| compound | symmetry | case | method | remark | result | lab value |
|---|---|---|---|---|---|---|
| ordered Zr0.25Hf0.75O2 | C222 | - | DFT-PBEsol | doubtful | hole effective mass (harmonic mean over directions) 1.827 m_e | - |
| VSe2 | P-3m1 | 2D slab, layer number N = 1 | PBE+D3(BJ) | - | WF 5.0 eV | VSe2 (P-3m1): work function = 5 eV (film, 1 layer, 300 K, synchrotron photoemission) |
| ordered In0.5Al0.5N | R3m | - | DFT-PBEsol | - | maximum zone-centre vibrational frequency of the computational cell 714.4 cm-1 | - |
| MgAgAs-type YAuPb | - | (110) surface, 7.1 Å slab | DFT-PBEsol | - | N(E) within ~0.2 eV of EF 0.949 states/eV per atom | - |
| Co3Cu | Pm-3m | (111) surface, 6.1 Å slab | DFT-PBE | - | N(E) within ~0.2 eV of EF 0.944 states/eV per atom; largest on-site spin moment 1.779 Bohr magnetons | - |
| Ge2Al2S5 | P-3m1 | 2D slab, N = 2 layers | DFT-PBEsol | - | calculated band gap 0.0 eV | - |
| KNbO3 | P4mm | neutral K monovacancy (VK), supercell size: 30 atoms, reference: pure elements | DFT-PBEsol | - | ΔEf 4.6 eV | - |
| layered Li2MnO3 | C2/m | neutral O monovacancy (VO) (site 2 of 2), 36-atom host supercell | DFT-PBEsol | - | net magnetic moment of the simulation cell (spin only) 0.000 Bohr magnetons; largest on-site spin moment 2.691 Bohr magnetons | - |
| TaMoSe4 | P-6m2 | Nb substituting for Ta (NbTa), 1 of 4 replaced | rev-vdW-DF2 | - | N(E) within ~0.4 eV of EF 0.373 states/eV per atom | - |
| Ta2NbC3 | P-3m1 | (10-10) surface, 5.4 Å slab | DFT-PBEsol | - | avg. NN distance rNN 2.040 Å; vertical distance between the film's topmost and bottommost nuclei 4.285 Å; smallest interatomic separation 2.009 Å | - |
| ordered LiZnAs0.5P0.5 | P-4m2 | - | DFT-PBE | - | ΔE_mix vs. F-43m LiZnP and F-43m LiZnAs 5.065 meV per atom | - |
| ordered Ag2Se0.5Te0.5 | Pc | (010) surface, 8.7 Å slab | PBEsol+D3(BJ) | doubtful: it includes the strain energy of another functional's geometry | surface energy σ 1.0 J/m² | - |
| SiSSe | P3m1 | sheet, 3 layers | PBE+D3(BJ) | doubtful | IP 5.9 eV | - |
| Be3Mg | P-6m2 | - | DFT-r2SCAN | - | bulk modulus 81 GPa | - |
| Zn2GeO4 | I-42d | neutral Zn vacancy, 28-atom cell, from the pure elements | DFT-PBE | doubtful: it includes the strain energy of another functional's geometry | ΔEf 6.2 eV | - |
| TlInS2-III | P63/mmc | (11-20) surface, 3.8 Å film | PET-OMAD-S (machine-learned potential) | - | surface energy σ 0.2 J/m² | - |
| PbSnF4 | C2221 | Al substituting for Sn, 1 in 4 | DFT-HSE06 | doubtful | net magnetic moment of the simulation cell (spin only) 0.998 Bohr magnetons | - |
| ordered Cd0.5Hg0.5Se0.75Te0.25 | Pm | neutral Hg monovacancy (VHg) (next to 3 Se and 1 Te), supercell size: 32 atoms, reference: pure elements | DFT-r2SCAN | doubtful: it includes the strain energy of another functional's geometry | ΔEf 1.8 eV | - |
| NbSi3C4 | R3m | neutral Si vacancy (site 1 of 3), 32-atom cell, from the pure elements | PET-OMat-S (machine-learned potential) | - | ΔEf 5.7 eV | - |
| YSc2AlN4 | P2/m | - | HSE03 | - | calculated band gap 1.1 eV | - |
| LiGaCl4 | C2/m | 2D slab, N = 2 layers | HSE06@PBE | - | calculated smallest direct gap 4.645 eV | - |
| ZnO | P4_2/mnm | - | HSE06@PBE | - | calculated largest Eg near the Fermi energy 2.592 eV; calculated ε(lowest unoccupied) − ε(highest occupied) 2.592 eV | ZnO (P63mc): band gap = 3.4 eV (298 K) |
| AuCu2AsS4 | P-42m | - | PET-OMat-S (machine-learned potential) | - | average volume per atom 20 Å³/atom | - |
| BaNi2P2 | I4/mmm | (101) surface, 7.5 Å slab | DFT-PBE | - | WF 4.0 eV | - |